Pb2SbNbO6 (Amm2); MACE-MPA-0 (machine-learned potential); volume per atom 19.8 A^3/atom
Zn$_4$InAlO$_7$ (zinc indium aluminum oxide) (P6$_3$/mmc); PBE; VRH shear modulus G 51.46 GPa; Young's modulus E in the Hill approximation 138.0 GPa; second-order elastic constant C$_{11}$ 212.7 GPa; second-order elastic constant C$_{12}$ 113.2 GPa; second-order elastic constant C$_{13}$ 100.8 GPa
Ba3Ga3Si2NbO14 (P321), +3.6% shear strain between [1-100] and [0001]; rev-vdW-DF2; calculated bandgap energy 3.53 eV
CsCl-type RuSi (Pm-3m); CHGNet 0.3.0 (machine-learned potential); second-order elastic constant C$_{11}$ 253.5 GPa; second-order elastic constant C$_{12}$ 235.1 GPa; second-order elastic constant C$_{44}$ -6.85 GPa
Pt$_2$Ge (platinum germanide) (P6$_3$/mmc), external pressure of 4.5 GPa; PBEsol; volume per atom 14.9 A^3/atom
cotunnite HfO$_2$, biaxial ε$_∥$ = +2%, (010) plane; HSE06@PBE; calculated lowest direct bandgap 4.842 eV [lab value: unstrained HfO2 (monoclinic, P21/c): smallest direct gap 5.61 eV (powder, 300 K, diffuse reflectance)]
HfWTi$_2$O$_8$ (hafnium tungsten titanium oxide) (Cmmm); LAK; D(E) averaged from about 0.4 eV below to about 0.4 eV above E$_F$ 0.269 states/eV per atom; spin polarisation in the vicinity of the Fermi level 77.04 %; largest single-site spin moment (m$_{max}$) 1.286 μB
GdFe$_2$ intermetallic (F$\bar{4}$3m); LDA (remark: doubtful); total magnetic moment per atom 3.28 Bohr magnetons per atom [lab value: GdFe2 (C15 Laves phase, Fd-3m): saturation moment per atom 1.18 μB]
Bi2 Ge1 Te4, 2D sheet, +1% in-plane uniaxial strain perpendicular to the shortest lattice vector; PBE; mean NN distance 3.042 Å; thickness between the outermost atoms 11.31 Å; d$_{min}$(Ge–first shell) 2.860 Å; longest center-to-vertex distance in the Ge coordination polyhedron 2.878 Å; in-plane strain perpendicular to the loading direction -0.263 %
NbCu (P-6m2); BLYP; lowest zone-centre optic mode frequency (negative when imaginary) 104.9 cm^-1
Sr3FeN3 (P63/m); PBEsol (remark: not the ground state); D(E) averaged from about 0.4 eV below to about 0.4 eV above E$_F$ 0.332 states/eV per atom; spin polarisation in the vicinity of the Fermi level 6.17 %; largest single-site spin moment (m$_{max}$) 1.460 μB
Na2PtH6 (Fm-3m), +3% biaxial strain in the (001) plane; GLLB-SC; calculated bandgap energy 5.92 eV
O2 Si1 (Pna2$_1$), biaxial ε$_∥$ = +1.5%, (001) plane; PET-MAD-S 1.6 (machine-learned potential); ΔE vs. the undeformed cell 1.010 meV atom⁻¹; mean in-plane normal stress in the tension-positive convention 0.703 GPa
Ge1 N4 Si2 (R3m); r2SCAN; volume per atom 8.8 A^3/atom
wurtzite SiGe (P63mc); GFN1-xTB (tight binding); volume per atom 23.2 A^3/atom
Hg2Cd2S3Se (P3m1), on the lattice of Hg2Zn2S3Se; r2SCAN; mean NN distance 2.466 Å; average distance from the Cd site to its 4 nearest neighbors 2.494 Å